First-principles data

r²SCAN+D3(BJ) predicts that MoIn₆O₁₂ (R-3) (remark: doubtful) has an electron effective mass m* of 2.50 m₀.
TASK gives Pb2ZnWO6 (Fm-3m) an electron effective mass m* of 1.45 m₀.
r²SCAN+D3(BJ) predicts that C₁₀H₁₆N₂S₂ (P-1) (under 1 GPa) (remark: doubtful) has an electron effective mass m* of 2.25 m₀.
HLE16 gives SnSrBaO₄ (Cmcm) an electron effective mass m* of 0.51 m₀.
PBEsol predicts that 1:2 ordered perovskite Ta₂MgBa₃O₉ (under 6 GPa) has an electron effective mass m* of 0.65 m₀.
rVV10 gives CS₂ (Cmce) (under 1.5 GPa) (remark: doubtful) an electron effective mass m* of 0.70 m₀.
r²SCAN predicts that TlGeBiI₆ (P312) has an electron effective mass m* of 0.43 m₀.
PBEsol gives monoclinic NbAlO₄ (C2/m) (+1.5% shear, axes [100] and [010]) (remark: doubtful) an electron effective mass m* of 1.29 m₀.
SCAN predicts that K2SnI6 (Fm-3m) (remark: doubtful: the gap is so narrow that the bands may be inverted) has an electron effective mass m* of 0.21 m₀.
PBEsol+SOC predicts that ScBN₂ (P3m1) (remark: doubtful) has an electron effective mass m* of 0.94 m₀.
HSE06 gives Bi₂AcLi₂Na (P-3m1) an electron effective mass m* of 0.38 m₀.
r²SCAN gives CsGeSbI₆ (P-31m) an electron effective mass m* of 1.01 m₀.
PBEsol gives Mg₃Se₂S (Pm) an electron effective mass m* of 0.21 m₀.
mBJ gives M'-type TaLuO₄ ((100) in-plane biaxial strain of +2%, no out-of-plane cell relaxation) (remark: doubtful) an electron effective mass m* of 2.87 m₀.
r²SCAN+D3(BJ) predicts that ordered InTe₀.₅Se₀.₅ (P6₃mc) has an electron effective mass m* of 0.10 m₀.
r²SCAN predicts that ZnPb₃S₃Se (R3m) has an electron effective mass m* of 0.27 m₀.
r²SCAN+D3(BJ) gives C₄H₄O₂ (P-1) (under 4 GPa) (remark: doubtful) an electron effective mass m* of 2.67 m₀.
HLE16 gives Ba2Sc2O5 (P4/mmm) (at 9 GPa) an electron effective mass m* of 0.89 m₀.
LDA gives Sr2AsBr (R-3m) an electron effective mass m* of 0.21 m₀.
vdW-DF-cx predicts that ZnCd₂SSe₂ (Cmc2₁) (ε = +2.4% along [100], all other strain components zero) has an electron effective mass m* of 0.09 m₀.
r²SCAN predicts that LuYO₃ (Pnma) ((100) in-plane biaxial strain of +3%, no out-of-plane cell relaxation) has an electron effective mass m* of 0.44 m₀.
PBEsol predicts that SrHOI (C2/m) has an electron effective mass m* of 0.30 m₀.
HSE06 predicts that CrInCs₂Cl₆ (Fm-3m) (remark: not the ground state) has an electron effective mass m* of 0.49 m₀.
TASK predicts that a two-dimensional crystal of MgCl₂ (-0.5% in-plane biaxial strain) (remark: doubtful: the result may have an error that comes from the set-up or the analysis) has an electron effective mass m* of 0.74 m₀.
r²SCAN+D3(BJ) gives C10H4N2S2 (P21/c) an electron effective mass m* of 2.47 m₀.
rMGGAC gives Cs2Ge2Se5 (P21/c) (remark: doubtful) an electron effective mass m* of 0.75 m₀.
PBEsol+D3(BJ) predicts that cubic ZnTe (+2.4% shear, axes [110] and [001]) has an electron effective mass m* of 0.09 m₀. In experiments on unstrained ZnTe (F-43m), the electron mass is 0.13 m_e.
vdW-DF-cx gives Ga₂BPAs₂ (Imm2) an electron effective mass m* of 0.31 m₀.
GLLB-SC predicts that Ga₂Si₂O₇ (C2/m) (under uniaxial strain of -1.2% in the [001] direction) (remark: doubtful: the differences between the cells may be largely numerical noise or rounding) has an electron effective mass m* of 0.43 m₀.
SCAN gives TaAl₂LiO₆ (R-3) an electron effective mass m* of 1.67 m₀.
r²SCAN+D4 predicts that C₂₈H₂₄N₂O₄S₄ (P-1) (under 1.5 GPa) has an electron effective mass m* of 1.75 m₀.
rev-vdW-DF2 predicts that CdSbO₂F (P2₁/m) has an electron effective mass m* of 1.11 m₀.